Calculated properties

Crystal; Symmetry; System; Theory; Remark; Result; expt.
Co2Ni3CuAl6; Pmm2; -; EAM (force field); -; V/N 13 Å³/atom; -
zirconium trisulphide; P2₁/m, No. 11; -; PBE+D3(BJ); -; bulk modulus 43 GPa; -
Ni₃Sn₄; C2/m, No. 12; (110) facet, 7.8 Å film; DFT (PBE); -; electron work function 4.4 eV; -
Li5Mg; P-6m2; (11-20) surface, 6.1 Å film; DFT (PBEsol); -; electron work function 3.0 eV; -
Al2AsSb; R3m; (11-20) surface, 8.5 Å film; DFT (PBE); -; surface formation energy 0.6 J/m^2; -
anhydrite (CaSO4); Cmcm; (001) surface, 7.0 Å film; DFT-LDA; -; VBM depth below vacuum 7.4 eV; -
ScIn₂GaO₆; R3, No. 146; -; DFT (PBEsol); -; "a-axis lattice constant 5.334 Å; c lattice constant 14.14 Å"; -
CaCo₂As₂; I4/mmm, No. 139; (101) facet, 11.0 Å film; r2SCAN meta-GGA; -; theoretical band gap E_g 0.0 eV; -
L11 CuNi; R3̄m, No. 166; -; MACE-MPA-0 (machine-learned potential); -; V/N 11 Å³/atom; -
GeBi₂Te₄; R3̄m, No. 166; -; PET-MAD-S 1.6 (machine-learned potential); doubtful: it includes the strain energy of another functional's geometry; formation energy from the elements -0.2 eV/atom; formation enthalpy -149.8 kJ/mol, or -0.2218 eV/atom (powder, 298 K, EMF of concentration cells)
InScZnO4; R3m; -; DFT (PBEsol); -; V/N 13 Å³/atom; -
rock-salt aluminium nitride; -; (110) facet, 5.7 Å film; PBE+D4; -; VBM depth below vacuum 4.6 eV; AlN (P63mc): ionisation energy 9.5 eV (air-exposed epitaxial film, unchanged after sputter and anneal, synchrotron ARUPS)
AuCuSb; Pmm2; neutral Sb interstitial, 24-atom cell; DFT (PBEsol); -; maximum atomic displacement in the host lattice 0.679 Å; -
ordered Si₀.₅Ge₂.₅N₄; Cc, No. 9; oxygen-for-nitrogen substitution (O_N) (site 6 of 8), 1 in 16; MACE-MPA-0 (machine-learned potential); -; substitutional energy -2.1 eV; -
Li₂CuVS₄; P4̄2m, No. 111; molybdenum-for-vanadium substitution (Mo_V), 1 in 4; DFT (PBEsol); -; "net μ_spin per cell 0.998 Bohr magnetons; largest atomic spin magnetic moment 0.521 Bohr magnetons"; -
AuCu3-type YIn₃; Pm3̄m, No. 221; (111) facet, 10.5 Å film; DFT (PBE); -; electron work function 4.0 eV; -